How well do first-principles methods describe zircon-type HoVO4?

C11
- calculated, rVV10: 255 GPa
- calculated, DFT (PBEsol): 262 GPa
- calculated, vdW-DF-cx: 263 GPa
- calculated, r2SCAN0: 282 GPa
- calculated, RPBE: 205 GPa
- calculated, BLYP: 223 GPa
- calculated, r2SCAN+D4: 276 GPa
- calculated, HSE06 hybrid DFT: 256 GPa
- calculated, DFT-LDA: 292 GPa
- calculated, PBE0: 258 GPa
- calculated, revPBE: 213 GPa
- calculated, r2SCAN meta-GGA: 269 GPa
- calculated, AM05: 249 GPa
- calculated, DFT (PBE): 235 GPa
- measured: 246.4 GPa

Lattice constant a
- calculated, DFT (PBEsol): 7.102 Å
- calculated, HSE06 hybrid DFT: 7.095 Å
- calculated, RPBE: 7.242 Å
- calculated, revPBE: 7.22 Å
- calculated, rVV10: 7.161 Å
- calculated, revTPSS: 7.123 Å
- calculated, rev-vdW-DF2: 7.113 Å
- calculated, DFT (PBE): 7.163 Å
- calculated, B3LYP: 7.149 Å
- calculated, r2SCANh: 7.072 Å
- calculated, DFT-LDA: 7.002 Å
- calculated, PBE0: 7.093 Å
- calculated, r2SCAN meta-GGA: 7.09 Å
- calculated, BEEF-vdW: 7.189 Å
- measured: 7.122 Å (tetragonal zircon type, 300 K, powder XRD)

Highest zone-center phonon (calculated without LO-TO splitting)
- calculated, r2SCAN meta-GGA: 921 cm⁻¹
- measured: 891 cm⁻¹ (Raman)

Band gap
- calculated, r2SCAN meta-GGA: 0.63 eV
- calculated, PBEsol+U+SOC: 3.15 eV
- measured: 3.79 eV (optical absorption)

C44
- calculated, RPBE: 43.1 GPa
- calculated, DFT-LDA: 48.9 GPa
- calculated, revPBE+D3: 45.9 GPa
- calculated, HSE06 hybrid DFT: 51.2 GPa
- calculated, r2SCAN meta-GGA: 50.7 GPa
- calculated, rev-vdW-DF2: 47 GPa
- calculated, optB88-vdW: 47.1 GPa
- calculated, PBE+U: 45.7 GPa
- calculated, r2SCANh: 52.4 GPa
- calculated, vdW-DF2: 45.4 GPa
- calculated, DFT (PBEsol): 47 GPa
- calculated, optB86b-vdW: 47 GPa
- calculated, PBE0: 51.3 GPa
- calculated, DFT (PBE): 45.3 GPa
- measured: 48.5 GPa